Simulation summary

Calculations on ordered Sn0.75Si0.25O2 in R-3 (-3% biaxial strain parallel to (10-10)) with GGA-PBE yield a calculated band gap of 1.3 eV.
With MACE-MPA-0 (machine-learned potential), we obtain for sodium palladium iodide (Na2PdI6) in I4/mmm (remark: doubtful: it relaxed to a cell whose proportions differ from the given one's by over 8%; without LO-TO splitting) a highest zone-center phonon frequency of 184 cm-1.
With GLLB-SC, we obtain for ZrP2S6 in Fdd2 (+2.4% biaxial strain parallel to (100)) a mean electron effective mass of 1.82 m_e.
Calculations on ordered Cd0.25Zn0.75S in Pm ((100) in-plane biaxial strain of -2.4%, no out-of-plane cell relaxation) with GGA-PBEsol yield a mean distance to the nearest neighbour of 2.307 Å, a shortest distance from Zn to its first shell of neighbours of 2.263 Å and a longest distance from Zn to its first shell of neighbours of 2.315 Å.
With SevenNet-0 (machine-learned potential), we obtain for WC-type MoN in P-6m2 (-3% biaxial strain in the (10-10) plane, other dimensions held) (remark: without LO-TO splitting) a highest zone-center phonon frequency of 464 cm-1.
With PBE+U, we obtain for rubidium lithium vanadium oxide (Rb3LiV2O7) in C2221 a volume of 18 Å³/atom.
With PET-OMAD-S (machine-learned potential), we obtain for La3SiI5 in P-1 a lowest optical phonon at the zone centre (negative if imaginary) of 14.94 cm⁻¹.
In experiments on CuCl (F-43m), the Poisson's ratio is 0.396 (zincblende, Hill average from single-crystal stiffnesses, ultrasonic pulse), the longitudinal speed of sound is 3.512 km/s (zincblende, Hill average from single-crystal stiffnesses, ultrasonic pulse), the transverse speed of sound is 1.456 km/s (zincblende, Hill average from single-crystal stiffnesses, ultrasonic pulse) and the Debye temperature is 179 K. With rev-vdW-DF2, we obtain for zinc-blende copper(I) chloride a Poisson's ratio (Hill average) of 0.444, a longitudinal speed of sound in a polycrystal of 3.898 km/s, a transverse speed of sound in a polycrystal of 1.242 km/s and an elastic Debye temperature of 156.2 K.
Calculations on intermetallic Ru3Co2Ni3 in P-4m2 with r²SCAN (remark: doubtful: it includes the strain energy of another functional's geometry) yield a formation energy of 0.1 eV/atom.
With r²SCAN, we obtain for Sn2Si4C3Ge3 in P3m1 a formation energy of 0.4 eV/atom.
With GGA-PBEsol, we obtain for iron nickel boride (Fe3NiB4) in Pmn21 (+2.25% biaxial strain parallel to (100)) a lattice constant a of 2.881 Å, a lattice constant b of 10.85 Å, a lattice constant c of 4.038 Å, a density of 7.089 g/cm³, a mean distance to the nearest neighbour of 1.942 Å and a shortest distance from B to its first shell of neighbours of 1.774 Å.
Calculations on ReSbBr in P-6m2 with optB88-vdW (remark: doubtful: it includes the strain energy of another functional's geometry) yield a formation energy of 0.5 eV/atom.
With r²SCAN, we obtain for SnSi2C3 in Cm ((001) in-plane biaxial strain of +1.5%, no out-of-plane cell relaxation) a mean electron effective mass of 0.32 m_e.
Calculations on intermetallic LuCu2Li in Fm-3m with GGA-PBEsol yield a lowest optical phonon at the zone centre (negative if imaginary) of 91.49 cm⁻¹.
Calculations on intermetallic MnCo3PbGa3 in R3 (+2% biaxial strain parallel to (0001)) with GGA-PBE yield a density of states within about 0.2 eV of the Fermi level of 0.454 states/eV per atom, a spin polarisation near the Fermi level of -27.34 % and a largest spin moment on one atom of 3.501 μB.
Calculations on cadmium nickel sulfide (CdNiS2) in Fd-3m with GGA-PBE yield a density of states within about 0.4 eV of the Fermi level of 0.625 states/eV per atom.
Calculations on MoSeTe in P-6m2 with rev-vdW-DF2 yield a mean electron effective mass of 0.70 m_e.
With PBE+D3(BJ), we obtain for ordered GaSe0.25S0.75 in P3m1 a lattice constant a of 3.649 Å, a lattice constant c of 15.58 Å, a density of 4.196 g/cm³ and a mean distance to the nearest neighbour of 2.387 Å.
When Ni (Fm-3m) is measured, the volume is 10.94 Å³/atom (diffraction). Calculations on Ni (nickel) in P63/mmc with PET-OMat-S (machine-learned potential) yield a volume of 11 Å³/atom.
In the lab, Ga0.25Al0.75N (alloy, wurtzite, P63mc) shows a band gap of 5.25 eV (film, 300 K, deep-UV photoluminescence). With HSE06@PBE, we obtain for ordered Ga0.25Al0.75N in Pm ((010) in-plane biaxial strain of +2%, no out-of-plane cell relaxation) a calculated band gap of 4.5 eV.
With PBE+D3(BJ), we obtain for t-tellurium (-2.25% biaxial strain parallel to (0001)) a lowest optical phonon at the zone centre (negative if imaginary) of 78.64 cm⁻¹.
With r²SCAN, we obtain for FeGa3 (iron trigallide) in P42/mnm a calculated band gap of 0.6 eV.
Calculations on GeSi11 in P3m1 with MACE-MPA-0 (machine-learned potential) yield a bulk modulus of 85 GPa.
Calculations on NbSiC2 in P3m1 (+2% biaxial strain parallel to (0001)) with PET-MAD-S 1.6 (machine-learned potential) yield an energy relative to the unstrained cell of 10.09 meV/atom and a mean in-plane stress, positive in tension of 6.578 GPa.
Calculations on VRu2NbO8 in Pm (on the lattice of VTa2NbO8) with GGA-PBEsol yield a net magnetic moment of 0.1 μB/atom.
With GGA-PBE, we obtain for intermetallic Ni3Zn3Sn2 in Pmm2 a lattice constant a of 4.327 Å, a lattice constant b of 5.713 Å, a lattice constant c of 4.899 Å, a density of 8.359 g/cm³, a mean distance to the nearest neighbour of 2.565 Å and a shortest distance from Ni to its first shell of neighbours of 2.487 Å.
With GGA-PBE, we obtain for monoclinic zirconia a mean electron effective mass of 1.42 m_e.
With GGA-PBEsol, we obtain for hexagonal sodium bismuthide in P63/mmc (remark: without LO-TO splitting) a highest zone-center phonon frequency of 185 cm-1.
Calculations on CuAu-I ordered InGaAs2 in P-4m2 with GGA-PBEsol yield a bulk modulus of 61 GPa.
With GGA-PBE, we obtain for titanium vanadium carbide (TiVC2) in R-3m (under +3.38% shear between [1-100] and [0001]) a density of states within about 0.2 eV of the Fermi level of 0.425 states/eV per atom, a mean Fermi velocity of 3.999 10⁵ m/s, an energy relative to the unstrained cell of 7.277 meV/atom and a shear stress of 7.358 GPa.
Calculations on ScGeSbTe4 in I-4m2 (+0.75% biaxial strain parallel to (001)) with PET-OMAD-S (machine-learned potential) yield an energy relative to the unstrained cell of 1.359 meV/atom and a mean in-plane stress, positive in tension of 0.974 GPa.
Experimentally, GeO2 (P42/mnm) at ambient pressure has a = 4.407, c = 2.862 Å (diffraction). Experimentally, GeO2 (argutite, P42/mnm) at ambient pressure has a density of 6.28 g/cm³ (from X-ray cell). Calculations on rutile germanium dioxide in P42/mnm (at a pressure of 6 GPa) with GGA-PBEsol yield a lattice constant a of 4.381 Å, a lattice constant c of 2.875 Å, a density of 6.299 g/cm³, a mean distance to the nearest neighbour of 1.876 Å, a shortest distance from Ge to its first shell of neighbours of 1.876 Å and a longest distance from Ge to its first shell of neighbours of 1.892 Å.